First-principles data

trigonal ZnPb5Se2Te4 (space group P3m1); r2SCAN+SOC; volume 40.3 Å³/atom
tetragonal GaInTe2 (space group I4/mcm), [100] axis strained uniaxially by -0.5%; MACE-MPA-0 (machine-learned potential); lowest optical phonon at the zone centre (negative if imaginary) -31.81 cm⁻¹
rhombohedral ZnSrO2 (space group R-3m), +1.2% (0001) biaxial strain; DFT-PBEsol; volume 18.7 Å³/atom; vs measured: unstrained ZnSrO2 (Pnma): volume = 13.90 Å³/atom (diffraction)
cubic AgNi4Nd (space group F-43m); MACE-MPA-0 (machine-learned potential); lowest optical phonon at the zone centre (negative if imaginary) 107.4 cm⁻¹